[GW (G0W0@LDA)] trigonal ordered In0.5Ga0.5P (space group P3m1), -2.4% biaxial strain in the (0001) plane: calculated smallest direct gap = 1.462 eV; vs measured: unstrained In0.5Ga0.5P (alloy, F-43m): band gap = 1.85 eV (direct)
[r²SCAN] rhombohedral AlGa4SbAs4 (space group R3m) (remark: doubtful: the gap is so narrow that the bands may be crossed or inverted): calculated smallest direct gap = 0.091 eV
[HSE06@PBE] Na2WO4 (space group Fd-3m), +2.4% biaxial strain in the (001) plane: calculated smallest direct gap = 6.340 eV
[GGA-PBE] tetragonal AlIn2SbAs2 (space group I-4m2), -3% biaxial strain in the (001) plane, other dimensions held (remark: doubtful: the gap is so narrow that the bands may be crossed or inverted): calculated smallest direct gap = 0.082 eV
[GGA-PBE] c-boron arsenide: calculated smallest direct gap = 3.338 eV; vs measured: smallest direct gap = 4.12 eV (zinc blende, 300 K, spectroscopic ellipsometry)
[HSE03] monoclinic ZrAl2BaO6 (space group P21/m): calculated smallest direct gap = 3.923 eV
[HSE06@PBE] orthorhombic InLiSeTe (space group I212121), +1.5% biaxial strain in the (001) plane, other dimensions held: calculated smallest direct gap = 2.076 eV
[GGA-PBE] HfZrGeSiO8 (space group I-4), +0.75% uniaxial strain along [100]: calculated smallest direct gap = 4.156 eV
[rev-vdW-DF2] demicheleite-(I) (bismuth sulfide iodide), -1.5% uniaxial strain along [100]: calculated smallest direct gap = 1.698 eV; vs measured: unstrained BiSI (Pnma): smallest direct gap = 1.63 eV (room-temperature photoluminescence peak)
[optB88-vdW] Cd5SeTe4 (space group R3m), -2.4% biaxial strain in the (0001) plane: calculated smallest direct gap = 0.331 eV; vs measured: unstrained Cd5SeTe4 (alloy, F-43m): band gap = 1.43 eV (photoluminescence)
[HSEsol] AgCoO2 (space group R-3m), on the lattice of NaCoO2 (remark: doubtful: the step to a band edge, which was taken from another method's bands, may not hold here): calculated smallest direct gap = 3.082 eV
[GGA-PBEsol] gray selenium: calculated smallest direct gap = 1.073 eV; vs measured: smallest direct gap = 1.95 eV (at an unstated temperature)